First-principles data

VTaC$_{2}$ (P4/mmm) by DFT-PBE (remark: without LO-TO splitting) → ω$_{max}$(Γ) 675 1/cm
cubic TiBaO$_{3}$, ε$_{biax}$ = -4.5% in the (001) plane, all other strains zero by DFT-PBEsol (remark: without LO-TO splitting) → ω$_{max}$(Γ) 575 1/cm [experimental value: unstrained TiBaO3 (P4mm): highest zone-centre phonon = 515 cm⁻¹ (single crystal, Raman)]
Zr$_{2}$CaSrO$_{6}$ (P4/mmm) by SevenNet-l3i5+D3(BJ) (machine-learned potential) (remark: without LO-TO splitting) → ω$_{max}$(Γ) 838 1/cm
ScGe$_{2}$SbS$_{5}$ (P3m1), under biaxial strain of +2% in the (0001) plane by DFT (LDA) → calculated direct band gap 0.768 eV
VTaPdS$_{6}$, two-dimensional structure by DFT (LDA) → work function 5.48 eV
ZrSSe (P3m1), +2.4% uniaxial strain along [11-20] by PBE+D3(BJ) (remark: without LO-TO splitting) → ω$_{max}$(Γ) 303 1/cm
In2Ga2AlAs5 (R3m), +2% biaxial strain in the (0001) plane by DFT-PBEsol → V/N 25.7 A^3/atom
w-BN, uniaxial strain ∥ [0001]: -3% by DFT (LDA) → calculated band gap 5.08 eV [experimental value: unstrained BN (hexagonal, P63/mmc): band gap = 5.9 eV]
Ti$_{2}$HfPb$_{3}$O$_{9}$ (Cmmm), at 4 GPa by DFT-PBEsol → V/N 12.4 A^3/atom
HfSiC$_{2}$ (R3m) by rSCAN (remark: doubtful) → effective mass of electrons 0.64 m_0
SnMnO$_{3}$ (R3c) by DFT-PBEsol → highest spin moment of any atom 4.321 μ_B
rock-salt RbH by PET-MAD-S 1.6 (machine-learned potential) → V/N 26.7 A^3/atom [experimental value: volume = 27.35 Å³/atom (298 K, diffraction)]
2H-WSSe, [0001], [11$\bar{2}$0] shear strain component = +3.6% by GFN1-xTB (tight binding) → energy difference ΔE with respect to the unstrained lattice 1.041 meV/atom, shear component of the stress tensor 0.491 GPa
AlBN2 (P3m1), -3.6% biaxial strain in the (0001) plane by LAK → calculated band gap 4.80 eV
SnZrSe$_{4}$, two-dimensional structure by revPBE → mean density of states in a window of roughly ±0.2 eV centred on E$_{F}$ 0.190 states/eV per atom
Zn$_{5}$CdS$_{6}$ (P3m1), ε$_{biax}$ = +3% in the (0001) plane, all other strains zero by HSE06@PBE → calculated direct band gap 2.413 eV
ZrSi$_{2}$O$_{6}$ (C222), under biaxial strain of +4.5% in the (010) plane by DFT-PBE → calculated direct band gap 4.843 eV
Cu$_{3}$Co$_{5}$ (Fmm2), ε$_{biax}$ = -1.5% in the (010) plane, all other strains zero by DFT-PBEsol → mean density of states in a window of roughly ±0.2 eV centred on E$_{F}$ 0.956 states/eV per atom, spin polarization near E$_{F}$ -66.25 %, highest spin moment of any atom 1.545 μ_B, average in-plane stress (σ$_{xx}$ + σ$_{yy}$)/2 (tensile > 0) -7.918 GPa
SnGeS$_{3}$Se (P1), under biaxial strain of +1.5% in the (001) plane by DFT-PBEsol → calculated direct band gap 1.752 eV
AgAuPd$_{2}$ (C2/m) by vdW-DF-cx (remark: without LO-TO splitting) → ω$_{max}$(Γ) 208 1/cm
rock-salt SnSe (Fm$\bar{3}$m) by DFT (LDA) → longitudinal wave speed c$_{L}$ in a polycrystal 4.069 km s⁻¹, transverse sound velocity v$_{t}$ of the polycrystalline aggregate 2.272 km s⁻¹, θ$_{D}$ from elastic constants 252.7 K [experimental value: SnSe (Pnma): transverse speed of sound = 1250 m/s, or 1.25 km/s (ultrasonic pulse echo); SnSe (phase not stated): Debye temperature = 210 K (80 K); SnSe (α, Pnma): longitudinal speed of sound = 2717 m/s]
AlGa$_{2}$As$_{3}$ (P3m1) by PET-OMAD-S (machine-learned potential) → V/N 22.8 A^3/atom
TmCr2B (P6222) by DFT-PBE → V/N 14.4 A^3/atom
ZnCd$_{3}$O$_{4}$ (Pmm2) by vdW-DF-cx → formation energy from the elements -1.19 eV/atom